Simulation summary

* Mo6Nb [R-3m], biaxially strained by -1.2% in the (0001) plane: HLE17 calculated electronic band gap 0.00 eV
* Ag3NbPdPt [Pm], ordered Amm2 structure: DFT-HSE06 calculated electronic band gap 0.00 eV
* Pb4Ge3Sn [Cmm2], +3% biaxial strain in the (100) plane, other dimensions held: DFT-HSE06 calculated electronic band gap 0.00 eV
* Cd3Fe2Y4 [P2/m], constrained to the Mg3Y4Fe2 lattice: DFT-HSE06 calculated electronic band gap 0.00 eV
* At3P [R-3], biaxially strained by +0.75% in the (0001) plane: r2SCAN+D3(BJ) calculated electronic band gap 1.77 eV
* Al6ScY2Zn6 [Fmmm]: HISS calculated electronic band gap 0.00 eV
* BiCsHIn [P3m1]: BLYP (remark: doubtful) calculated electronic band gap 0.00 eV
* GaS [R-3m], +2% biaxial strain in the (10-10) plane, other dimensions held: HSE06+D3 calculated electronic band gap 2.54 eV; vs measured: GaS (3-layer polytype, R-3m): band gap 2.55 eV (film, room-temperature photoluminescence)
* ferroelectric LiNbO3 [R3c], under +4.5% shear between [0001] and [11-20]: DFT-PBEsol calculated electronic band gap 3.41 eV; vs measured: unstrained LiNbO3 (R3c): band gap 4.19 eV (ultraviolet reflectivity)
* AuIrS4 [P2/m], biaxially strained by +2.25% in the (001) plane, cell otherwise fixed: ωB97X calculated electronic band gap 5.59 eV
* CmPt2 [Fd-3m], under 3 GPa pressure: DFT-r2SCAN calculated electronic band gap 0.00 eV
* AlN [Fm-3m], +1.5% uniaxial strain along [001]: rVV10 calculated electronic band gap 3.99 eV; vs measured: unstrained AlN (wurtzite, P63mc): band gap 6.2 eV (300 K, direct)